We ran MACE-MPA-0+D3(BJ) (machine-learned potential) on Cd2HgZn3S6 [P3m1] and found that its cell volume per atom is 22 Å³/atom.
When Al2GaInSb4 [P3m1] (biaxial ε∥ = -1%, (0001) plane) is calculated with PET-MAD-S 1.6 (machine-learned potential), the cell volume per atom is 30 Å³/atom.
We ran DFT-PBE on Al2AsSb [P3m1] (-1% uniaxial strain along [0001]) and found that its cell volume per atom is 27 Å³/atom.
When gallium monophosphide (GaP) is calculated with CHGNet 0.3.0+D3(BJ) (machine-learned potential), the cell volume per atom is 20 Å³/atom. When it is measured, the volume is 20.24 Å³/atom (diffraction).
When M'-yttrium orthotantalate [P2/c] is calculated with MACE-MPA-0+D3(BJ) (machine-learned potential), the cell volume per atom is 12 Å³/atom. Measurements on YTaO4 (P2/c) find a volume of 12.25 Å³/atom (diffraction).
When B2 AuMg [Pm-3m] is calculated with DFT-PBEsol, the cell volume per atom is 17 Å³/atom. Experiment gives it a volume of 17.48 Å³/atom (diffraction).
When Hf2ZrCN2 [P-3m1] (+1% uniaxial strain along [0001]) is calculated with DFT-PBEsol, the cell volume per atom is 12 Å³/atom.
We ran DFT-PBE on Cd3HgPd3Sn [Pm] (biaxial ε∥ = -1%, (100) plane) and found that its cell volume per atom is 19 Å³/atom.
We ran DFT-PBEsol on Al2NP [R-3m] (+1.5% uniaxial deformation along [1-100]) and found that its cell volume per atom is 12 Å³/atom.
We ran DFT-PBEsol on AlCNi3 [Pm-3m] and found that its cell volume per atom is 10 Å³/atom.
We ran DFT-PBE on Ni7PdSi4 [P-3m1] (at 5 gigapascals) and found that its cell volume per atom is 11 Å³/atom.
When AgAuNi4Sn2 [P4/mmm] (biaxial ε∥ = -0.75%, (001) plane) is calculated with DFT-PBE, the cell volume per atom is 15 Å³/atom.